formula  space group  system  theory  theoretical bandgap energy [eV]  measured
Zr4SnC2Se  P-6m2  (11-20) surface, 8.5 Å film  HSE03  0.00  -
Hf2PdP2  P63/mmc, No. 194  (10-10) surface plane, 13.5 Å thick film  r2SCAN  0.00  -
TiTa4Mo5  P4/mmm, No. 123  -  HSE03  0.00  -
AgBi2O3F  P21/m, No. 11  (010) surface plane, 8.9 Å thick film  HSE06  3.07  -
MgInBr3  Pnma, No. 62  -  PBEsol  1.69  -
Zr6C2N3O  C2/m, No. 12  -  HSE06  0.00  -
Hf3WC4  C2/m, No. 12  (010) surface plane, 4.8 Å thick film  HSE06  0.00  -
KF  Pm-3m  (110) surface, 11.2 Å film  HLE17  6.18  bulk KF (Fm-3m): optical gap = 9.8 eV (lowest absorption peak)